Computed values

Calculations on ZrTiRuN3 (space group P312) with r²SCAN yield a density ρ of 7.414 g/cm^3, an avg. NN distance r_NN of 2.167 Å, an a of 5.158 Å, a c of 5.486 Å and an average of the 6 shortest interatomic distances from the Ru site of 2.208 Å.
Calculations on Ba2MgF6 (space group I4/mmm) (biaxially strained by +0.75% in the (001) plane) with PBEsol+D3 yield a cell volume per atom of 14.6 Å3/atom.
With PET-OMat-S (machine-learned potential), we obtain for ordered SrMg0.5Zn0.5 (space group P4/mmm) a bulk modulus B_0 of 22 GPa.
Calculations on SrCuBi (space group P-6m2) with GGA-PBEsol yield a C13 of 17.09 GPa, a C33 of 71.66 GPa, a C44 of 21.30 GPa, a Poisson's ratio (Hill) of 0.261, a longitudinal sound velocity v_l (polycrystalline) of 3.367 km s⁻¹ and an isotropic aggregate V_S of 1.915 km s⁻¹.
Calculations on SnPtS3Se (space group Cm) (+3% axial strain in the [001] direction) with MACE-MPA-0+D3(BJ) (machine-learned potential) yield a cell volume per atom of 21.4 Å3/atom.
Calculations on TaIrGe (space group F-43m) with rev-vdW-DF2 yield a cell volume per atom of 18.1 Å3/atom.
With r²SCAN, we obtain for TiSi (titanium monosilicide) (space group Cmcm) an electronic DOS in a window of about ±0.2 eV centered on the Fermi energy of 0.353 states/eV per atom, an average electron speed at the Fermi level of 3.419 10⁵ m/s, a Drude plasma energy ħω_p averaged over directions of 3.053 eV and a (ρλ)_avg over directions of 23.11 10⁻¹⁶ Ω m².
In the lab, HgS (P3221) shows a band gap of 2.07 eV (red). Calculations on alpha-mercury(II) sulfide with HSE06+D3(BJ) yield a computed lowest direct band-gap energy E_dir of 2.142 eV.
Calculations on MgZn5S4Se2 (space group P3m1) (biaxially strained by +1% in the (0001) plane) with optPBE-vdW yield a cell volume per atom of 22.3 Å3/atom.
With MS1, we obtain for Ru2AgNi (space group P4mm) a cell volume per atom of 13.6 Å3/atom.
With rVV10, we obtain for ZrSe2 (space group R-3m) a cell volume per atom of 26.8 Å3/atom.
With PBEsol+SOC, we obtain for ordered Mo0.5W0.5Au5 (space group C2/m) a net magnetic moment μ of 0.12 Bohr magnetons per atom.
With PET-OMat-S (machine-learned potential), we obtain for Cd2ZnS3 (space group P63mc) a cell volume per atom of 24.1 Å3/atom.
With HSE, we obtain for LaInTe (space group P4/nmm) an E_f of -1.14 eV atom⁻¹.
With HISS, we obtain for TiGeO4 (space group I-4m2) (biaxially strained by -1.2% in the (110) plane) a computed lowest direct band-gap energy E_dir of 5.192 eV, a strain-induced change in total energy of 3.006 meV/atom and a mean in-plane stress σ_∥ (positive = tensile) of -3.775 GPa.
Calculations on orthorhombic bismuth metasilicate (space group Cmc21) (biaxially strained by -1% in the (100) plane) with r²SCAN yield a lowest zone-center optical phonon frequency (negative if imaginary) of 54.73 cm⁻¹, an average high-frequency dielectric constant of 4.574 and a direction-averaged n(0) of 2.139.
Calculations on Ba3PtO4 (space group I4/mmm) with SOGGA11 yield a lowest zone-center optical phonon frequency (negative if imaginary) of -44.84 cm⁻¹, an average high-frequency dielectric constant of 5.548 and a direction-averaged n(0) of 2.355.
Calculations on 1T-tantalum(IV) selenide (-0.8% axial strain in the [11-20] direction) with HSE06+D3(BJ) (remark: without LO-TO splitting) yield a maximum zone-center phonon frequency (no LO-TO splitting) of 290 cm⁻¹.
With SevenNet-l3i5 (machine-learned potential), we obtain for Hg5Se2Te3 (space group R3m) (+1.5% uniaxial strain along [1-100]) a lowest zone-center optical phonon frequency (negative if imaginary) of 15.82 cm⁻¹.
Calculations on BiSb3STe5 (space group Pm) with SevenNet-0+D3(BJ) (machine-learned potential) yield a lowest zone-center optical phonon frequency (negative if imaginary) of 33.17 cm⁻¹.
Calculations on Bi4Sb2S3 (space group P-3m1) with rVV10 yield a lowest zone-center optical phonon frequency (negative if imaginary) of -53.43 cm⁻¹.
With GGA-PBEsol, we obtain for ordered PbS0.5Se0.25Te0.25 (space group P4mm) (+1.5% axial strain in the [100] direction) a strain-induced change in total energy of 1.102 meV/atom and a longitudinal stress in uniaxial tension (+) or compression (−) of 0.830 GPa.
Experimentally, MnB2 (P6/mmm) has a volume of 7.93 Å³/atom (diffraction). Calculations on MnB2 (space group P63/mmc) with r²SCAN yield a cell volume per atom of 7.9 Å3/atom.
Calculations on SrH2 (strontium dihydride) (space group Pnma) (keeping the CaH2 lattice) with WC yield a computed band-gap energy of 2.85 eV.